DFT results

| compound | symmetry | case | experiment | method | calculated band gap [eV] |
|---|---|---|---|---|---|
| AlMn<sub>3</sub>C | Pm-3m, #221 | at p = 2.5 GPa | - | RPBE | 0.00 |
| luzonite-type InGa3P4 | P-43m | - | - | mBJ | 2.07 |
| K2YTe2F | Cmmm | - | - | DFT (PBEsol) | 0.92 |
| vacancy-ordered double perovskite Rb2TiCl6 | Fm-3m | - | - | BLYP | 2.06 |
| SnBa<sub>2</sub>GeS<sub>4</sub> | - | two-dimensional crystal | - | vdW-DF-cx | 0.56 |
| CdBe<sub>3</sub>O<sub>4</sub> | I-42m, #121 | constrained to the Be<sub>3</sub>MgO<sub>4</sub> lattice | - | hybrid DFT (HSE06) | 5.17 |
| zircon-type hafnium silicate | - | - | HfSiO4 (amorphous): band gap 6.0 eV | revPBE | 5.36 |
| Ba2BiNbO6 | P4/mmm | at 7.5 GPa | Ba2BiNbO6 (double perovskite, R-3): band gap 2.8 eV (film, 300 K, UV-vis-NIR absorption) | DFT (r2SCAN) | 0.00 |
| CuCo<sub>5</sub> | P-62m, #189 | +1.2% [1-100] uniaxial strain | - | vdW-DF2 | 0.00 |
| Al<sub>2</sub>B<sub>2</sub>N<sub>3</sub>Sb | Amm2, #38 | at p = 6 GPa | - | DFT (LDA) | 0.00 |
| cobalt aluminate spinel | - | under biaxial strain of +1.2% in the (001) plane | CoAl2O4 (Fd-3m): band gap 3.9 eV (powder, nanostructure, diffuse reflectance) | DFT (PBE) | 1.30 |
| tetragonal lead titanate | P4mm, #99 | under biaxial strain of +3% in the (110) plane | - | DFT (PBE) | 1.60 |
| CdHg2Zn2Te5 | Imm2 | +2.25% uniaxial strain along [100], other dimensions held | - | DFT (PBEsol) | 0.00 |
| rhombohedral chromium tribromide | - | -1.5% biaxial strain parallel to (0001), zero out-of-plane strain | unstrained CrBr3 (R-3): optical gap 1.48 eV (1.6 K, photoluminescence) | vdW-DF-C09 | 1.28 |
| VWO5 | Pmn21 | -2.4% biaxial strain in the (001) plane | - | DFT (PBEsol) | 0.00 |
| Mo<sub>3</sub>WS<sub>8</sub> | Pmm2, #25 | under biaxial strain of +3% in the (010) plane | - | PBE0@PBE | 1.59 |